Simulation summary

[r2SCAN] tetragonal CuZr2As3 (P-4m2, tetragonal): volume = 18 Å³/atom
[r2SCAN] LaPt2Al4Si (P4/nmm): volume = 19 Å³/atom
[r2SCAN] hexagonal InVHfC (P6_3mc, hexagonal): volume = 16 Å³/atom
[r2SCAN] CeIrSi2 (Cmcm): volume = 19 Å³/atom
[r2SCAN] triclinic Au2AgPd4 (P1, triclinic): volume = 16 Å³/atom
[r2SCAN] monoclinic InRhCa4 (C2/c, monoclinic): volume = 30 Å³/atom
[r2SCAN] orthorhombic ZrSc (Pmmn, orthorhombic): volume = 24 Å³/atom
[r2SCAN] tetragonal Zn2Ir4FeTi (P4/mmm, tetragonal): volume = 14 Å³/atom
[r2SCAN] monoclinic PuBi2YO8 (C2/m, monoclinic): volume = 16 Å³/atom
[r2SCAN+rVV10] CsCuZrTeS2 (Cmcm): volume = 28 Å³/atom
[r2SCAN+rVV10] monoclinic In2Rb2Sb2O (C2/m, monoclinic): volume = 31 Å³/atom
[r2SCAN] trigonal Cs2HfF6 (cesium hexafluorohafnate) (P-3m1, trigonal): volume = 20 Å³/atom [experimental value: volume 19.65 Å³/atom (diffraction)]
[r2SCAN] Ca3Sn2 (P43212): volume = 30 Å³/atom
[r2SCAN+rVV10] monoclinic DyLa2Rb3Se6 (C2/m, monoclinic): volume = 32 Å³/atom
[r2SCAN+rVV10] Ag9O2F14 (P1): volume = 14 Å³/atom
[r2SCAN+rVV10] Sr6BiSb2P (P21/c): volume = 39 Å³/atom
[r2SCAN+rVV10] monoclinic PaMnRbSe4 (P2_1/m, monoclinic): volume = 29 Å³/atom
[r2SCAN] NiCu3Au2 (Cmmm): volume = 13 Å³/atom
[r2SCAN] tetragonal Al2AgLaSi (I4mm, tetragonal): volume = 20 Å³/atom
[r2SCAN] Y2CuAg3 (P4mm): volume = 20 Å³/atom
[r2SCAN] monoclinic SrSbO2F (P2_1/m, monoclinic): volume = 19 Å³/atom
[r2SCAN] orthorhombic Sn3Ti12Zr (Pmmm, orthorhombic): volume = 18 Å³/atom
[r2SCAN] rhombohedral SnAu4Ag2Ca (R-3m, rhombohedral): volume = 20 Å³/atom
[r2SCAN+rVV10] Na2PbBr4 (Cmmm): volume = 30 Å³/atom
[r2SCAN+U] Ce4CBr4Cl (C2/m): volume = 29 Å³/atom
[r2SCAN] AgNiTiS3 (P21/m): volume = 18 Å³/atom
[r2SCAN] cubic AuSbAs (P2_13, cubic): volume = 23 Å³/atom
[r2SCAN] orthorhombic InZnAu4 (Imma, orthorhombic): volume = 18 Å³/atom
[r2SCAN] orthorhombic GaCo2Ca2 (Immm, orthorhombic): volume = 20 Å³/atom
[r2SCAN+rVV10] trigonal Nb3SeI4Br3 (P3m1, trigonal): volume = 29 Å³/atom
[r2SCAN] hexagonal Ca3BN3 (P6_3/m, hexagonal): volume = 14 Å³/atom [experimental value: Ca3BN3 (P4/mmm): volume 14.78 Å³/atom (diffraction)]
[r2SCAN] Y4Rh3In (P4/mmm): volume = 22 Å³/atom